orthorhombic CaO3Ru [Pnma, No. 62], +0.8% uniaxial strain along [100] | CHGNet 0.3.0 (machine-learned potential) | volume per atom: 11.7 A^3/atom [lab value: unstrained CaO3Ru (Pnma): volume 11.29 Å³/atom (diffraction)]
PdNiPt2O6 [Cmmm] | PBE+U | volume per atom: 11.4 A^3/atom
MnVAlO4 [Imma] | PBE+U | highest spin magnetic moment among all atomic sites: 4.570 Bohr magnetons
rhombohedral AlO3Sc [R3c, No. 161] | PBE | calculated energy gap: 4.67 eV
NaN3 [C2/m], at 3 GPa | PBEsol (remark: without LO-TO splitting) | ω_max(Γ): 2275 1/cm
orthorhombic AlInPSb [Pmm2, No. 25], +2% biaxial strain in the (001) plane, other dimensions held | PBE (remark: doubtful: the gap is so narrow that the bands may be crossed or inverted) | calculated smallest direct gap: 0.120 eV
hexagonal As3B5GaN3 [P-6m2, No. 187] | GFN1-xTB (tight binding) (remark: doubtful: it relaxed to a cell whose proportions differ from the given one's by over 8%) | volume per atom: 12.8 A^3/atom
AlN [F-43m], +1% biaxial strain in the (111) plane | WC | calculated smallest direct gap: 3.817 eV [lab value: AlN (F-43m): smallest direct gap 5.93 eV (film, spectroscopic ellipsometry)]
tetragonal O6Pb2SnZr [P4mm, No. 99] | MACE-MPA-0 (machine-learned potential) | ΔE relative to P4/mmm: -34.30 meV/atom
trigonal AgBaF6V [P-31c, No. 163] | r2SCAN | highest spin magnetic moment among all atomic sites: 1.850 Bohr magnetons
TiSiO4 [Cmmm] | r2SCAN | transverse acoustic velocity vT in polycrystalline form: 6.148 km s⁻¹ | Debye temperature derived from elastic moduli: 973.8 K
Ge3SiO8 [C2/m], +2.25% shear strain between [100] and [010] | rigid-ion Morse (force field) | strain-induced change in total energy: 2.317 meV/atom | shear stress component: 3.615 GPa